Simulation summary

Formula	Space group	System	Method	Remark	Result	experiment
C8H26Al2N4	#2	under 3 GPa pressure	HSE06+D3(BJ)	-	calculated electronic band gap 5.11 eV	-
Co5Ni3	#65	under uniaxial strain of +2.25% in the [100] direction, other dimensions fixed	DFT-PBEsol	-	D(E) averaged from about 0.2 eV below to about 0.2 eV above EF 1.132 states/eV per atom; spin polarisation in the vicinity of the Fermi level -73.61 %; largest on-site spin moment 1.670 μB; ΔE vs. the undeformed cell 4.960 meV atom⁻¹; uniaxial normal stress (compression negative) 6.702 GPa	-
Na6CrS4	#186	-	PBEsol+DMFT	-	largest lasting magnetic moment of any d shell in the paramagnetic regime 3.857 μB; maximum equal-time d-shell moment 3.961 μB	-
ordered Cd0.75Zn0.25S0.75Se0.25	#123	-	PET-MAD-S 1.6 (machine-learned potential)	-	lowest zone-center optical phonon frequency (negative if imaginary) -120.5 1/cm	-
YPd5Al4	P4/mmm	on the lattice of ScPd5Al4	DFT-PBEsol	-	G_VRH 54.55 GPa; VRH Young's modulus 148.3 GPa; second-order elastic constant C11 202.0 GPa; second-order elastic constant C12 157.7 GPa; second-order elastic constant C13 155.4 GPa; second-order elastic constant C33 249.1 GPa	-
SrPdZnAsSb	#129	-	DFT-HSE06	-	calculated electronic band gap 0.00 eV	-
Nb8Re	#139	-	GFN1-xTB (tight binding)	without LO-TO splitting	highest Γ-point phonon frequency 182 1/cm	-
Hg2ZnTe3	#164	-	DFT-r2SCAN	-	cell length a 4.212 angstrom; c lattice constant 10.41 angstrom; crystallographic density Dx 8.814 g/cm^3; average nearest-neighbour interatomic distance 2.951 angstrom	-
Rb2NaNF6	Fm-3m	-	DFT (LDA)	doubtful	hole effective mass mh* harmonically averaged over directions 6.183 m_0	-
rock salt AmP	-	-	MS-B86bl	-	volume 22.9 Å3/atom	volume = 23.29 Å³/atom (diffraction)
CsNa2TaSe3O	#8	under 2 GPa pressure	evGW0@r2SCAN	-	calculated electronic band gap 4.79 eV	-
YZnSn	P63/mmc	-	DFT-PBEsol	-	D(E) averaged from about 0.2 eV below to about 0.2 eV above EF 0.452 states/eV per atom	-
Ge3Si4C3	#160	under 1.5 GPa pressure	TM	-	calculated electronic band gap 0.00 eV	-
LiSmPd2P2	P-3m1	-2.4% uniaxial strain along [1-100]	DFT-PBEsol	-	cell length a 4.037 angstrom; c lattice constant 6.638 angstrom; crystallographic density Dx 7.529 g/cm^3; average nearest-neighbour interatomic distance 2.502 angstrom; shortest Pd–X distance (X in the first shell) 2.375 angstrom; longest center-to-vertex distance in the Pd coordination polyhedron 2.582 angstrom	-
YGe3	Cmcm	+2% biaxial strain in the (100) plane	DFT-r2SCAN	-	longest center-to-vertex distance in the Y coordination polyhedron 3.284 angstrom; perpendicular strain ε⊥ along the (100) normal -1.377 %	-
ScGeNO2	#74	-	M05	-	calculated lowest direct bandgap 3.494 eV	-